Computed values

zinc-blende InP (space group F-43m) (+0.75% biaxial strain in the (111) plane) was studied in GGA-PBEsol, where its unit cell dimension a equals 5.902 Å, its crystallographic density D$_x$ equals 4.711 g/cc, its mean nearest-neighbour (NN) spacing equals 2.549 Å, its shortest bond length from In to its first coordination sphere equals 2.549 Å, its longest In–neighbour distance in the first coordination sphere equals 2.558 Å and its out-of-plane strain ε$_⊥$ for the (111) orientation equals -0.462 %. When unstrained InP (zincblende, F-43m) is measured, a = 5.869 Å (table headed low temperature) and the density is 4.78 g/cm³.
Within PBE+D3(BJ), GeSSe (space group P3m1) (-1% uniaxial strain along [0001]) is found to have an elastic stiffness c44 of 11.88 GPa and a polycrystalline Poisson's ratio ν (Hill average) of 0.271.
MgHg2Te3 (space group P3m1) was studied in PET-OMAD-S (machine-learned potential), where its formation energy from the elements equals -0.36 eV per atom.
CsCl-type RbBr (space group Pm-3m) was studied in LAK, where its atomic volume equals 34.9 A^3/atom. Measurements on RbBr (Fm-3m) find a volume of 40.65 Å³/atom (diffraction).
Within GGA-PBEsol, the Ti-Nb-Ru compound TiNbRu$_2$ (space group P4/mmm) is found to have a formation energy from the elements of -0.48 eV per atom.
Within GGA-PBEsol, Li2O (space group Fm-3m) (at 2 GPa) is found to have a unit cell dimension a of 4.551 Å, a crystallographic density D$_x$ of 2.106 g/cc, a mean nearest-neighbour (NN) spacing of 1.971 Å, a shortest bond length from Li to its first coordination sphere of 1.971 Å, a longest Li–neighbour distance in the first coordination sphere of 1.971 Å and a volumetric change of -2.242 %. In experiments on Li2O (Fm-3m) at ambient pressure, the density is 2.013 g/cm³ (given as specific gravity). In experiments on Li2O (fluorite, Fm-3m) at ambient pressure, a = 4.62 Å (X-ray diffraction).
LiF (space group Fm-3m) (+3% uniaxial strain along [001]) was studied in HSE06@PBE, where its calculated energy gap equals 11.22 eV. Experimentally, unstrained LiF (Fm-3m) has a band gap of 14.2 eV (single crystal, direct).
rock-salt rubidium chloride was studied in SCAN, where its atomic volume equals 35.6 A^3/atom. Experimentally, it has a volume of 35.63 Å³/atom (diffraction).
rock-salt SrS (space group Fm-3m) (+1.2% uniaxial strain along [111]) was studied in optB88-vdW, where its direction-averaged hole mass m$_h$ (harmonic mean) equals 0.543 m0, its E$_{strained}$ − E$_{unstrained}$ equals 0.875 meV atom⁻¹ and its uniaxial tensile stress (negative in compression) equals 0.853 GPa.
Within r²SCAN, zinc oxide is found to have a direction-averaged hole mass m$_h$ (harmonic mean) of 0.560 m0. As measured, it has a hole mass of 0.59 m_e (wurtzite).
Within GGA-PBEsol, L11 PtCu (space group R-3m) is found to have a lowest optical phonon frequency at Γ (imaginary shown as negative) of 114.4 cm⁻¹, a 300 K lattice-scattering resistivity in the basal plane of 2.718 μΩ-cm, an e-ph resistivity at 300 K (I ∥ c) of 4.782 μΩ-cm, an electron-phonon coupling parameter of 0.144 and an electronic mean free path at T = 300 K of 28.32 nm.
Within PBE0@PBE, CaAl2Si2-type BaMg$_2$As$_2$ is found to have a calculated minimum direct band gap of 2.896 eV.
Within r²SCAN, Li (space group Fm-3m) is found to have a K$_0$ of 13 GPa. In experiments on Li (Im-3m), the bulk modulus is 12.1 GPa.
Within PBEsol0, CdBeSSe (space group R3m) is found to have a calculated minimum direct band gap of 3.575 eV.
SnCN$_2$ (space group R$\bar{3}$m) was studied in r2SCAN+rVV10, where its calculated energy gap equals 0.46 eV.
Mo$_2$NbCN$_2$ (space group I4mm) was studied in SevenNet-l3i5 (machine-learned potential) (remark: doubtful: it relaxed to a cell whose proportions differ from the given one's by over 8%), where its atomic volume equals 11.4 A^3/atom.
Within GGA-PBE, antifluorite potassium sulfide (remark: doubtful) is found to have a direction-averaged hole mass m$_h$ (harmonic mean) of 3.116 m0.
GaB3As4 (space group P-43m) was studied in GGA-PBE, where its mixing energy relative to GaAs and BAs in the F$\bar{4}$3m structure equals 173.1 meV atom⁻¹.
Within GGA-PBEsol, rock-salt NaCl (space group Fm-3m) is found to have a K$_0$ of 26 GPa. Experiment gives NaCl (Fm-3m) a bulk modulus of 24.1 GPa.
Within mBJ, chalcopyrite copper gallium diselenide is found to have a calculated energy gap of 1.03 eV. In the lab, it shows a band gap of 1.63 eV (chalcopyrite, 298 K, one of two listed values).
Within AM05, alpha-MgH2 (space group P42/mnm) (+6.75% shear strain between [001] and [100]) is found to have a calculated minimum direct band gap of 4.131 eV.
calcium tin germanide (CaSn$_2$Ge$_2$) (space group P$\bar{3}$m1) was studied in MACE-MPA-0 (machine-learned potential), where its atomic volume equals 26.9 A^3/atom.
Mo$_2$NP (space group P$\bar{6}$m2) was studied in PET-MAD-S 1.6 (machine-learned potential), where its formation energy from the elements equals -0.45 eV per atom.
Within HSE06@PBE, perovskite potassium magnesium fluoride is found to have a calculated energy gap of 9.53 eV.